Q: What does AM05 give for Cu2Al3 (space group P-3m1, trigonal)?
A: The V/N is 14.5 Å^3/atom.

Task: estimate the r²SCAN result for Li3Co4Ni2Ge3 (space group Imm2, orthorhombic).
Answer: V/N 10.7 Å^3/atom

Task: estimate the GGA-PBEsol result for Sn2Zn3SSe4 (space group R3m, rhombohedral).
Answer: V/N 20.8 Å^3/atom

Task: estimate the AM05 result for Ir2CoAl3 (space group P-3m1).
Answer: V/N 12.7 Å^3/atom

Q: What does GGA-PBEsol give for RbSr2Ca3 (space group P4/mmm, tetragonal)?
A: The V/N is 49.6 Å^3/atom.

Q: What does GGA-PBEsol give for Zn5S2Te3 (space group R3m)?
A: The V/N is 24.3 Å^3/atom.

Q: What does r²SCAN give for YRu2P2 (space group I4/mmm, tetragonal)?
A: The V/N is 15.6 Å^3/atom.

Task: estimate the r²SCAN result for scheelite-type HfGeO4.
Answer: V/N 10.3 Å^3/atom
Experimentally, it has a volume of 10.34 Å³/atom (diffraction).

Q: What does GGA-PBEsol give for ordered In0.6Ga0.4As0.2P0.8 (space group R3m, rhombohedral)?
A: The V/N is 23.8 Å^3/atom.

Task: estimate the r²SCAN result for TiSi2-type TiGe2 (-2% isotropic strain within the (100) plane).
Answer: V/N 15.3 Å^3/atom
In the lab, unstrained TiGe2 (Fddd) shows a volume of 15.97 Å³/atom (diffraction).

Task: estimate the HSE result for BSiGeP (space group Cc).
Answer: V/N 15.9 Å^3/atom

Q: What does PBEsol+U give for Tl2CdZnF6 (space group P4/mmm) (at 2 GPa)?
A: The V/N is 15.0 Å^3/atom.

Q: What does r2SCAN+rVV10 give for AgAl4Si (space group P4/mmm, tetragonal)?
A: The V/N is 18.1 Å^3/atom.

Q: What does HSE03 give for RuGe2 (space group C2/m) (at 20 GPa)?
A: The V/N is 13.9 Å^3/atom.

Q: What does EAM (force field) give for Ti2AgAl3 (space group Cmmm) (remark: doubtful: it relaxed to a cell whose proportions differ from the given one's by over 8%)?
A: The V/N is 17.4 Å^3/atom.

Task: estimate the PET-OMAD-S (machine-learned potential) result for GaAl2N3 (space group P3m1) (at 3 GPa).
Answer: V/N 10.6 Å^3/atom

Q: What does GGA-PBEsol give for ordered WAl0.5Ga0.5S4 (space group Cm, monoclinic)?
A: The V/N is 18.0 Å^3/atom.

Task: estimate the PBE0 result for Ba2HgTe2F2 (space group P-4m2, tetragonal).
Answer: V/N 28.5 Å^3/atom

Task: estimate the PET-MAD-S 1.6 (machine-learned potential) result for chalcopyrite CuInS2 (space group I-42d).
Answer: V/N 21.2 Å^3/atom
Experiment gives it a volume of 21.22 Å³/atom (diffraction).

Task: estimate the PET-MAD-S 1.6 (machine-learned potential) result for half-Heusler NbIrGe.
Answer: V/N 18.1 Å^3/atom
In the lab, NbIrGe (Pnma) shows a volume of 15.52 Å³/atom (diffraction).

Q: What does GFN1-xTB (tight binding) give for ordered In0.4Ga0.2Al0.4P (space group I-4m2, tetragonal)?
A: The V/N is 23.4 Å^3/atom.

Q: What does r²SCAN give for Li2AgAuTiS4 (space group I222)?
A: The V/N is 20.8 Å^3/atom.

Q: What does PET-OMAD-S (machine-learned potential) give for Li3Ti3Ir3SnSi2 (space group Imm2, orthorhombic) (+2.25% isotropic strain within the (100) plane)?
A: The V/N is 14.2 Å^3/atom.

Task: estimate the r2SCAN+rVV10 result for V5Cr (space group P4/mmm).
Answer: V/N 12.8 Å^3/atom